Crystal, Space group, System, Method, Remark, Result, measured
Mo3Ru, Pm-3n, -, r2SCAN meta-GGA, -, volume 15.2 Å³/atom, -
MgTi2Ag2, I4/mmm, -, r2SCAN meta-GGA, -, magnetic moment per atom 0.00 μ_B/atom, -
NaMn6Ge6, P6/mmm, -, r2SCAN meta-GGA, the magnetic order is undecided, magnetic moment per atom 0.00 μ_B/atom, -
Bi2Fe2Mo2O13, P312, -, r2SCAN meta-GGA, -, volume 15.6 Å³/atom, -
Si2O(SO4)3, R-3c, -, r2SCAN meta-GGA, -, volume 16.2 Å³/atom, -
LiAlH2, C2/c, -, r2SCAN meta-GGA, -, formation energy from the elements -0.14 eV/atom, -
TbRhBi, P-62m, -, r2SCAN meta-GGA, -, K0 106 GPa, -
Rb2AgAs, Cmcm, -, r2SCAN+rVV10, -, calculated minimum direct energy gap 1.44 eV, -
SrPdGe, Pnma, -, r2SCAN meta-GGA, -, magnetic moment per atom 0.00 μ_B/atom, -
MgPdPtCu, P4/nmm, -, r2SCAN meta-GGA, -, magnetic moment per atom 0.00 μ_B/atom, -
CoFeO2, I4_1/amd, -, r2SCAN+U, -, magnetic moment per atom 0.25 μ_B/atom, -
sodium cobalt silicate (Na2CoSiO4), I-4, -, r2SCAN+U, -, max. atomic moment 2.50 μ_B; volume magnetization μ0M 0.00 T; E(lowest non-FM order) − E(FM) -1 meV per magnetic atom, "Na2CoSiO4 (phase not stated): ordered moment = 2.7 μB (for Co, 1.2 K)"
Li4Cu2Se3, P-3m1, -, r2SCANh, -, calculated bandgap energy 2.08 eV, -
Cs3P7, R3, -, HSE06 hybrid DFT, -, calculated bandgap energy 1.78 eV, -
Cs3SbS2F4, C2, -, r2SCAN meta-GGA, -, magnetic moment per atom 0.00 μ_B/atom, -
Ir6PtB3, R3m, -, r2SCAN meta-GGA, -, magnetic moment per atom 0.00 μ_B/atom, -
BaCa2Br6, Pnma, -, r2SCAN+rVV10, -, magnetic moment per atom 0.00 μ_B/atom, -
HfTiN2Br2, Pmmn, -, r2SCAN+D3, -, theoretical density 5.84 g cm⁻³; energy relative to the most stable decomposition products 29 meV per atom, -
Pt2ZnP, P2_1, without spin polarization, r2SCAN meta-GGA, -, G-modulus 47 GPa; tensile modulus 128 GPa, -
CaLa4Te7, P-3m1, -, r2SCAN+rVV10, -, volume 38.4 Å³/atom, -
Rb2HfIrO6, Fm-3m, -, r2SCAN meta-GGA, -, calculated bandgap energy 0.00 eV, -
BaSiN2, I-42d, -, r2SCAN meta-GGA, -, volume 14.4 Å³/atom, "BaSiN2 (Cmce): volume = 15.09 Å³/atom (150 K, diffraction)"
BaCu, P6_3/mmc, -, r2SCAN meta-GGA, -, formation energy from the elements -0.04 eV/atom, -
LiSr2H4, I4/mmm, -, r2SCAN meta-GGA, -, magnetic moment per atom 0.14 μ_B/atom, -